| Formula | Symmetry | Case | Method | Remark | Result | experiment |
|---|---|---|---|---|---|---|
| TaFeSi | Pnma | - | r2SCAN | - | ΔVZP/V_static 0.41 % of volume; equilibrium volume at 300 K 13.74 Å3/atom; density ρ at T = 300 K 10.67 g/cm³; B_static 196 GPa; K(T = 0 K) 193 GPa; K(T = 300 K) 191 GPa | - |
| beta-NiB4O7 | - | T = 600 K | r2SCAN+U | - | phonon frequency below which 50% of the heat is carried for a grain size of 100 nm 153 cm⁻¹; phonon frequency below which 90% of the heat is carried for a grain size of 100 nm 599 cm⁻¹ | - |
| WMo3Te2Se2S4 | P3m1 | - | r2SCAN+rVV10 | - | average vibrational frequency of the tungsten atoms 161 cm⁻¹; average vibrational frequency of the molybdenum atoms 225 cm⁻¹; average vibrational frequency of the tellurium atoms 147 cm⁻¹; average vibrational frequency of the selenium atoms 192 cm⁻¹; average vibrational frequency of the sulfur atoms 312 cm⁻¹ | - |
| copper silver sulfide | Cmcm, orthorhombic | - | r2SCAN | - | largest ωLO among the polar modes 311 cm⁻¹ | - |
| ordered Rb0.5K0.5CaSb | P4mm, tetragonal | T = 300 K | r2SCAN+rVV10 | - | cubic anharmonic force as a percentage of the harmonic force at classical thermal displacements 21; percent 4-phonon contribution to τ⁻¹ of heat-carrying phonons 16; wave-like tunneling share of κL in percent 6 | - |
| Ga3Rb | I-4m2, tetragonal | - | r2SCAN | without LO-TO splitting | top zone-centre optical mode 269 cm⁻¹ | - |
| FeMg10O11 | P-1, triclinic | - | HSE06 | - | electronic dielectric constant 3.12; refractive index (RI) 1.77; Δn 0.003; electronic zero-frequency reflectivity R(0) 0.077; electronic polarisability 20.4 Å³ per formula unit | - |
| KGdW | C2/c, monoclinic | - | r2SCAN | - | upper limit of the phonon spectrum 947 cm⁻¹; highest LO phonon frequency at Γ 942 cm⁻¹; average phonon frequency ⟨ω⟩ 362 cm⁻¹; TD derived from the average phonon frequency 695 K; largest phonon band gap 72 cm⁻¹; ZPE 67.3 meV atom⁻¹ | - |
| ZnCa2P2 | Cmc2_1, orthorhombic | negative charge carriers (e⁻) | HSE06 with spin–orbit coupling | - | peak relaxation-time-normalized power factor at 300 K 8.2 ×10¹⁰ W/(m K² s); peak relaxation-time-normalized power factor at 600 K 22 ×10¹⁰ W/(m K² s); peak relaxation-time-normalized power factor at 900 K 37 ×10¹⁰ W/(m K² s) | - |
| CuAu-ordered InGaP2 | P-4m2 | - | r2SCAN | - | vibrational Helmholtz energy A_vib at 50 K 41 meV atom⁻¹; vibrational Helmholtz energy A_vib at 100 K 38 meV atom⁻¹; vibrational Helmholtz energy A_vib at 200 K 23 meV atom⁻¹; vibrational Helmholtz energy A_vib at 298 K -3 meV atom⁻¹; vibrational Helmholtz energy A_vib at 600 K -121 meV atom⁻¹; vibrational Helmholtz energy A_vib at 1000 K -336 meV atom⁻¹ | - |
| SrMg3P4O14 | P2_1/c, monoclinic | T = 600 K | r2SCAN | - | cubic anharmonic force as a percentage of the harmonic force at classical thermal displacements 18; percent 4-phonon contribution to τ⁻¹ of heat-carrying phonons 10; wave-like tunneling share of κL in percent 33 | - |
| Y2MgGe2 | P4/mbm | - | HSE06 with spin–orbit coupling | - | Seebeck coefficient S (undoped, DOS scattering, 300 K) 5 uV/K; Seebeck coefficient S (undoped, DOS scattering, 600 K) 7 uV/K; Seebeck coefficient S (undoped, DOS scattering, 900 K) 7 uV/K | - |
| Pt2La2O5 | P4_2/m, tetragonal | T = 600 K | r2SCAN | - | phonon frequency below which 50% of the heat is carried for a grain size of 100 nm 68 cm⁻¹; phonon frequency below which 90% of the heat is carried for a grain size of 100 nm 165 cm⁻¹ | - |
| HgBeSe2 | I-42d | - | r2SCAN | signs depend on the cell's orientation | ionic Pockels tensor component r63^ion -8.75 pm/V; ionic Pockels tensor component r41^ion -1.95 pm/V | - |
| double perovskite NbGaCa2O6 | - | T = 300 K | r2SCAN | - | κ_lat 5.7 W/mK; isotope-pure lattice thermal conductivity (LTC) 5.7 W/mK; κL at 100 nm grain size 4.3 W/mK; lattice thermal diffusivity αL 2.0 mm²/s; CV/V 2.83 MJ/(m³ K); heat-capacity-weighted anharmonic linewidth (% of frequency) 2.3 | - |
| SnBeAg2Se4 | I-42m, tetragonal | - | r2SCAN with spin–orbit coupling | The undoped crystal's own electrons and holes change the coefficient by 10 μV/K or more up to 10¹⁸ per cm³ at 300 K, up to 10¹⁹ at 600 K and up to 10²⁰ at 900 K, and the second set's often at heavier doping and lower temperature too. Those values, of which some even have their sign reversed, hang on the gap, and on giving electrons and holes the same relaxation time. r2SCAN usually makes a gap too narrow. HSE06 gives these bands a gap of 0.64 eV | intrinsic electrical conductivity in the a direction divided by the relaxation time at 300 K 0.087 ×10¹⁸ per Ω m s; intrinsic electrical conductivity in the a direction divided by the relaxation time at 600 K 0.97 ×10¹⁸ per Ω m s; intrinsic electrical conductivity in the a direction divided by the relaxation time at 900 K 2.9 ×10¹⁸ per Ω m s; c-axis electrical conductivity per relaxation time σ/τ of the undoped material at 300 K 0.030 ×10¹⁸ per Ω m s; c-axis electrical conductivity per relaxation time σ/τ of the undoped material at 600 K 0.37 ×10¹⁸ per Ω m s; c-axis electrical conductivity per relaxation time σ/τ of the undoped material at 900 K 1.1 ×10¹⁸ per Ω m s | - |
| La3SiO2N3 | Fmm2 | - | r2SCAN | - | main Raman peak position 195 cm⁻¹; % of total integrated Raman intensity in the dominant peak 11; Raman efficiency of the strongest peak 110 ×10⁻⁹ per cm per sr; total Raman scattering efficiency 1100 ×10⁻⁹ per cm per sr; isotropic average of the electronic dielectric tensor 6.33 | - |
| Ti3Pr2BaO10 | Cmcm, orthorhombic | - | r2SCAN | - | centre of the most intense infrared absorption band 182 cm⁻¹; integrated intensity of the strongest infrared absorption band 4260 km/mol; IR intensity summed over all modes 24045 km/mol; largest ωLO among the polar modes 879 cm⁻¹ | - |
| NbBi3O7 | C222_1, orthorhombic | - | r2SCAN | has imaginary modes | largest imaginary phonon frequency -154 cm⁻¹; upper limit of the phonon spectrum 829 cm⁻¹; highest LO phonon frequency at Γ 829 cm⁻¹ | - |
| ZnFe(PO4)2 | P21/m | at 300 K | r2SCAN+U | metallic, and in good metals electrons carry most of the heat; the lattice part leaves out scattering by electrons, so may be too high | phonon thermal conductivity along the a axis 3.5 W/mK; phonon thermal conductivity along b 2.8 W/mK; κL along c 2.6 W/mK | - |
| cupric selenite | P2_1/c, monoclinic | - | r2SCAN+rVV10 | - | upper limit of the phonon spectrum 846 cm⁻¹; highest LO phonon frequency at Γ 846 cm⁻¹; average phonon frequency ⟨ω⟩ 355 cm⁻¹; TD derived from the average phonon frequency 682 K; largest phonon band gap 42 cm⁻¹; ZPE 66.1 meV atom⁻¹ | - |
| Cu2Cr3TiS8 | R-3m | at 300 K | r2SCAN | - | upper cut-off frequency enclosing 50% of the integrated spectral thermal conductivity κ(ω) 43 cm⁻¹; upper cut-off frequency enclosing 90% of the integrated spectral thermal conductivity κ(ω) 112 cm⁻¹ | - |
| HgCd4Se5 | R3m | at 300 K | r2SCAN+rVV10 | - | cubic anharmonic force as a percentage of the harmonic force at classical thermal displacements 25; percent 4-phonon contribution to τ⁻¹ of heat-carrying phonons 36; wave-like tunneling share of κL in percent 8 | - |
| cadmium(II) selenide | P6_3mc, hexagonal | free holes | r2SCAN with spin–orbit coupling | The undoped crystal's own electrons and holes change the coefficient by 10 μV/K or more up to 10¹⁸ per cm³ at 900 K, and the second set's often at heavier doping and lower temperature too. Those values hang on the gap, and on giving electrons and holes the same relaxation time. r2SCAN usually makes a gap too narrow. HSE06 gives these bands a gap of 1.43 eV | Seebeck coefficient (1e+18 cm⁻³ doping, 900 K) 627 uV/K; Seebeck coefficient (1e+19 cm⁻³ doping, 900 K) 462 uV/K; Seebeck coefficient (1e+20 cm⁻³ doping, 900 K) 269 uV/K; Seebeck coefficient (1e+21 cm⁻³ doping, 900 K) 118 uV/K | - |
| Ba2PCl | R-3m, rhombohedral | - | r2SCAN+rVV10 | - | atomic volume 34.8 Å3/atom | volume 35.15 Å³/atom (diffraction) |
| AlSrH5 | Pbcm, orthorhombic | free holes | HSE06 with spin–orbit coupling | - | peak relaxation-time-normalized power factor at 300 K 22 ×10¹⁰ W/(m K² s); peak relaxation-time-normalized power factor at 600 K 45 ×10¹⁰ W/(m K² s); peak relaxation-time-normalized power factor at 900 K 60 ×10¹⁰ W/(m K² s) | - |
| calcio-olivine (calcium orthosilicate) | - | free holes | r2SCAN with spin–orbit coupling | - | peak relaxation-time-normalized power factor at 300 K 10 ×10¹⁰ W/(m K² s); peak relaxation-time-normalized power factor at 600 K 15 ×10¹⁰ W/(m K² s); peak relaxation-time-normalized power factor at 900 K 17 ×10¹⁰ W/(m K² s) | - |
| In2VTe4 | P-3m1 | at 600 K | r2SCAN+rVV10 | - | median group velocity vg of the heat carriers in the most thermally resistive direction 0.72 km s⁻¹; median τ of heat-carrying phonons along the direction of lowest κ 39 ps | - |
| omeiite (OsAs2) | Pnnm, orthorhombic | T = 600 K | r2SCAN | - | cubic anharmonic force as a percentage of the harmonic force at classical thermal displacements 16; percent 4-phonon contribution to τ⁻¹ of heat-carrying phonons 7; wave-like tunneling share of κL in percent 1 | - |
| ordered CuAlTe1.5S0.5 | C2, monoclinic | negative charge carriers (e⁻) | HSE06 with spin–orbit coupling | - | peak relaxation-time-normalized power factor at 300 K 8.8 ×10¹⁰ W/(m K² s); peak relaxation-time-normalized power factor at 600 K 30 ×10¹⁰ W/(m K² s); peak relaxation-time-normalized power factor at 900 K 55 ×10¹⁰ W/(m K² s) | - |
| Hg5TlCl11 | C2/m, monoclinic | - | r2SCAN+rVV10 | - | energy above hull (E_hull) 0.0 meV atom⁻¹; E_coh 2.10 eV per atom; density 5.85 g/cm³; formation energy with SOC -0.884 eV per atom | - |
| AuSb2F12 | P-1, triclinic | - | HSE06 | - | electronic dielectric constant 2.29; refractive index (RI) 1.51; Δn 0.074; electronic zero-frequency reflectivity R(0) 0.042; electronic polarisability 15.0 Å³ per formula unit | - |